DFT results

B2 AuTi in Pm-3m, pressurized to 5 GPa / HSEsol / calculated energy gap: 0.0 eV
LaY₂Fe₉ intermetallic in R-3m / SevenNet-l3i5 (machine-learned potential) / compression modulus: 99 GPa
Ge₂Ga₂Te₅ in P-3m1 / TM (remark: doubtful: it includes the strain energy of another functional's geometry) / heat of formation: -0.1 eV atom⁻¹
MoRePAs₃ in Cm / TASK / calculated energy gap: 0.0 eV
AlZnSbSe in R3m / DFT (PBEsol) / C44: 24.70 GPa / VRH Poisson's ratio: 0.287 / vL (polycrystal): 4.407 km/s / transverse sound velocity vt of the polycrystalline aggregate: 2.410 km/s / Debye temperature derived from elastic moduli: 270.2 K
niobium tungsten gallium carbide NbWGaC in Pm / MS2 / density of states within about 0.2 eV of the Fermi energy: 0.452 states/eV per atom
platinum copper fluoride PtCuF₄ in Immm, [100] axis strained uniaxially by +3% / PET-OMat-S (machine-learned potential) / atomic volume: 14 Å3/atom
CrMn₂Ir₃ intermetallic in Amm2, constrained to the CrIr₃Ru₂ lattice / r2SCAN meta-GGA / magnetic moment per atom: 1.5 Bohr magnetons per atom
Fe₂Co₂Cu₅Au₃ intermetallic in Cm / DFT (PBEsol) / length of lattice vector a: 7.050 Å / b: 7.758 Å / c-axis length: 5.874 Å / crystallographic density Dx: 12.33 g/cc / average nearest-neighbor distance: 2.475 Å / ∠(a, c) of the conventional cell: 107.4 °
Ba3P2O2Se6 in P-3m1 / r2SCAN meta-GGA (remark: doubtful) / harmonic mean of the directional hole effective masses: 0.656 m0
CoNi₅ intermetallic in P4/mmm, (001) biaxial strain, ε = +0.5% / HSE03 / magnetic moment per atom: 1.0 Bohr magnetons per atom
yttrium zirconium oxide Y₂ZrO₂ in I4/mmm, constrained to the La₂ZrO₂ lattice / HSE06 hybrid DFT / calculated energy gap: 0.0 eV
corundum-type Mg4Ta2O9 in P-3c1 / MS2 (remark: doubtful) / harmonic mean of the directional hole effective masses: 1.305 m0
Ta₅Pd intermetallic in C2/m / PET-OMAD-S (machine-learned potential) (remark: without LO-TO splitting) / highest-frequency Γ mode without LO–TO splitting: 180 1/cm
wolframite-type NiMoO4 in P2/c / DFT (PBEsol) / heat of formation: -1.6 eV atom⁻¹; vs experiment: NiMoO4 (C2/m): formation enthalpy -251.3 kcal/mol (298 K)
AgPd₂Zn intermetallic in P4/mmm, initially P4/mmm / DFT-LDA (remark: without LO-TO splitting) / highest-frequency Γ mode without LO–TO splitting: 230 1/cm
LaZnGa2 in Cmcm / MACE-MPA-0 (machine-learned potential) / atomic volume: 21 Å3/atom
ZrAuSn intermetallic in P6₃/mmc / HSE06 hybrid DFT / calculated energy gap: 0.0 eV
zirconium tantalum tin sulfide ZrTaSnS₆ in Cm, (001) biaxial strain, ε = +1% / r²SCAN+D3(BJ) / longest Sn–neighbour distance in the first coordination sphere: 2.628 Å / strain along the (001) plane normal: -0.740 %
BiO2 in C2/c / r2SCAN meta-GGA (remark: doubtful: two programs disagree under PBEsol) / calculated energy gap: 1.6 eV; vs experiment: optical gap 2.0 eV (at an unstated temperature)
uranium rhenium boride UReB₃ in P6₃/mmc, [11-20] axis strained uniaxially by +1.6% / r2SCAN meta-GGA / atomic volume: 11 Å3/atom; vs experiment: unstrained UReB3 (P63/mmc): volume 11.40 Å³/atom (diffraction)
La₂Pd₂Ag intermetallic in Cmmm, (001) biaxial strain, ε = -2% / DFT (PBEsol) / atomic volume: 23 Å3/atom
MnFe6Ge in P-6m2 / SevenNet-0 (machine-learned potential) / compression modulus: 108 GPa
CdGeTeO6 in P-31c / MACE-MPA-0 (machine-learned potential) / transverse sound velocity vt of the polycrystalline aggregate: 2.911 km/s / Debye temperature derived from elastic moduli: 417.8 K
hafnium carbide Hf₂C in P-3m1 / DFT-LDA (remark: doubtful: it includes the strain energy of another functional's geometry) / heat of formation: -0.7 eV atom⁻¹
Nb2Mo5 in C2/m / r2SCAN meta-GGA / atomic volume: 16 Å3/atom
C₁₀HgMn₂O₁₀ in P-1 / rVV10 / atomic volume: 15 Å3/atom; vs experiment: volume 16.19 Å³/atom (diffraction)
NiRbO₆I in P312, pressurized to 4.5 GPa / HSE06 hybrid DFT / length of lattice vector a: 4.888 Å / c-axis length: 6.157 Å / crystallographic density Dx: 4.785 g/cc / average nearest-neighbor distance: 1.950 Å / d_min(Rb–first shell): 2.744 Å / longest Rb–neighbour distance in the first coordination sphere: 2.744 Å
C5Cl3MnO5Sn in P21/c, -2% biaxial strain in the (001) plane / DFT-LDA / electron effective mass m*: 1.58 m0
NaBaHgBi intermetallic in F-43m, (111) biaxial strain, ε = +0.5% / DFT (PBEsol) / electron effective mass m*: 0.15 m0
Te in P41 / HSE06+D3(BJ) / calculated energy gap: 0.6 eV; vs experiment: Te (hexagonal, P3121): band gap 0.33 eV
aluminum titanium oxide Al₂Ti₂O₇ in C2/m / HSE06 hybrid DFT / average distance from the Al site to its 6 nearest neighbors: 1.987 Å